First-principles data

[MACE-MPA-0+D3(BJ) (machine-learned potential)] orthorhombic Mo2Se3Te (Pmm2, no. 25): volume = 21.4 Å^3/atom
[PBE+D3(BJ)] W3VS7Se (P3m1), -1.2% biaxial strain in the (0001) plane: N(E) within ~0.4 eV of EF = 0.189 states/eV per atom, spin polarization near EF = -18.33 %, highest spin moment of any atom = 0.621 Bohr magnetons, E_strained − E_unstrained = 4.684 meV atom⁻¹, ⟨σ∥⟩ (tension positive) = -3.484 GPa
[MS2] InSbTe3, two-dimensional crystal, both in-plane lattice constants changed by +1.6% (remark: doubtful): valence band maximum below the vacuum level = 5.45 eV
[DFT-PBEsol] Sb2SeTe2, two-dimensional crystal, both in-plane lattice constants changed by -1.5%: E_strained − E_unstrained = 4.084 meV atom⁻¹, average in-plane stress σ2D (+ tensile, − compressive) = -1.321 N/m
[DFT-PBE] ZrSnSe2Te2, two-dimensional crystal, +4.8% uniaxial strain along the shortest lattice vector, other dimensions fixed (remark: doubtful): N(E) within ~0.2 eV of EF = 0.339 states/eV per atom
[DFT-PBE] monoclinic YSc2N3 (C2/m, no. 12), under biaxial strain of -0.5% in the (100) plane: E_strained − E_unstrained = 0.980 meV atom⁻¹, ⟨σ∥⟩ (tension positive) = -2.189 GPa
[DFT-PBE] YInN2 (P3m1), on the lattice of ScInN2: calculated band gap = 0.97 eV
[DFT-PBEsol] orthorhombic Ba2SrTi3O9 (Cmm2, no. 35), under biaxial strain of -1.2% in the (010) plane: volume = 12.2 Å^3/atom
[DFT-PBE] HfMoO5 (Pm), at 2.5 GPa: calculated band gap = 1.32 eV
[PET-OMat-S (machine-learned potential)] Pb2Sn2Se3S (I4/mmm), at 0.5 GPa: volume = 28.0 Å^3/atom
[HSE06@PBE] wurtzite aluminum arsenide: calculated band gap = 2.37 eV; vs observed: AlAs (F-43m): band gap 2.15 eV (300 K)
[DFT (r2SCAN)] Co2NiSi6 (P-3m1): N(E) within ~0.2 eV of EF = 0.219 states/eV per atom
[DFT-PBE] tetragonal strontium magnesium tungstate, uniaxial [001] strain of -1% (remark: doubtful): hole effective mass (harmonic mean over directions) = 1.830 m₀
[DFT-PBE] rhombohedral Ni2Ti2N3F3 (R3, no. 146), under biaxial strain of -1% in the (0001) plane: net magnetization = 0.40 Bohr magnetons per atom
[PBE+D3(BJ)] triclinic YTaBr7Cl (P1, no. 1), under biaxial strain of -1.2% in the (100) plane: cell length a = 6.514 Å, lattice constant c = 7.687 Å, ρ_calc = 4.480 g/cm^3, mean NN distance = 2.536 Å, shortest bond length from Cl to its first coordination sphere = 2.407 Å, maximum distance from Cl to its first-shell neighbors = 2.407 Å
[hybrid DFT (HSE06)] TiBr2, sheet, +2.4% uniaxial strain along a shortest lattice vector: EA = 4.21 eV
[LDA+U] orthorhombic ZrSn2GeO8 (Cmm2, no. 35): hole effective mass (harmonic mean over directions) = 1.608 m₀
[PET-OMAD-S (machine-learned potential)] tetragonal YTaAg3Ga3 (P-4m2, no. 115): volume = 17.8 Å^3/atom
[SevenNet-0+D3(BJ) (machine-learned potential)] tetragonal KCuO (I4/mmm, no. 139): volume = 19.2 Å^3/atom; vs observed: volume 19.82 Å³/atom (diffraction)
[DFT (r2SCAN)] monoclinic Hf3CN2 (P2/m, no. 10), (100) biaxial strain, ε∥ = +3%, ε⊥ = 0: mean NN distance = 2.286 Å, shortest bond length from Hf to its first coordination sphere = 2.270 Å, maximum distance from Hf to its first-shell neighbors = 2.362 Å
[DFT (LDA)] monoclinic Sc4In3YN8 (Pm, no. 6): hole effective mass (harmonic mean over directions) = 0.541 m₀
[PBE0] trigonal Sc3Ga5BAl3N12 (P31m, no. 157), under biaxial strain of -1% in the (10-10) plane: calculated band gap = 4.23 eV
[PBE0@PBE] ReO3-type tungstic oxide, (001) biaxial strain, ε∥ = +3%, ε⊥ = 0: calculated minimum direct energy gap = 3.578 eV; vs observed: unstrained WO3 (P21/c): smallest direct gap 3.5 eV (direct optical gap, photoelectrochemical)
[PBE+D3(BJ)] Ti2Se2STe (P3m1), at 8 GPa: (V − V0)/V0 = -12.43 %